Calculated properties

Task: estimate the SOGGA result for Zr2Ti3C5 (#71).
Answer: calculated E_gap 0.00 eV

Task: estimate the PBEsol+DMFT result for the (001) surface of Fe3Si4 (C2/m) (8.9 Å film).
Answer: calculated E_gap 0.00 eV

Q: What does DFT-HSE06 give for the (100) surface of In3Sn (I4/mmm) (4.7 Å film)?
A: The calculated E_gap is 0.00 eV.

Q: What does DFT-HSE06 give for Cs3Ag3P2 (#166)?
A: The calculated E_gap is 2.14 eV.

Task: estimate the DFT-HSE06 result for the (100) facet of WTiO4 (#18) (9.3 Å thick layer).
Answer: calculated E_gap 0.90 eV

Q: What does HISS+SOC give for the (11-20) facet of NaZr2AsTe2 (#166) (5.9 Å thick layer)?
A: The calculated E_gap is 0.00 eV.

Task: estimate the MS-B86bl result for the (101) facet of MgTaN2 (#141) (11.5 Å thick layer).
Answer: calculated E_gap 0.00 eV

Q: What does DFT-HSE06 give for a (001)-oriented film of ScTiSi (ca. 7 Å thick, in the ordered crystal's own setting, outermost Sc sites occupied by Zr)?
A: The calculated E_gap is 0.00 eV.

Q: What does DFT-PBEsol give for a (110)-oriented film of ScNi (ca. 9 Å thick, outermost nickel exchanged for palladium)?
A: The calculated E_gap is 0.00 eV.

Task: estimate the optB88-vdW result for the (010) facet of Ge6SiC (#8) (3.8 Å thick layer).
Answer: calculated E_gap 0.70 eV

Task: estimate the DFT-HSE06 result for the (100) facet of Ni3Al (#59) (4.0 Å thick layer).
Answer: calculated E_gap 0.00 eV
As measured, bulk Ni3Al (phase not stated) has a band gap of 0 eV (metallic, no gap).

Task: estimate the r2SCAN+SOC result for Ag6Cu (Immm).
Answer: calculated E_gap 0.00 eV

Task: estimate the DFT-HSE06 result for the (10-10) facet of AgGa3Al (#186) (5.1 Å thick layer).
Answer: calculated E_gap 0.00 eV

Task: estimate the DFT-HSE06 result for the (10-11) facet of Ni (#166) (10.5 Å thick layer).
Answer: calculated E_gap 0.00 eV
In experiments on bulk Ni (Fm-3m), the band gap is 0 eV (a metal, no gap).

Q: What does HISS give for the (101) facet of VW4Si3 (#140) (6.4 Å thick layer)?
A: The calculated E_gap is 0.00 eV.

Task: estimate the MGGAC result for Co6BSi2 (#189).
Answer: calculated E_gap 0.00 eV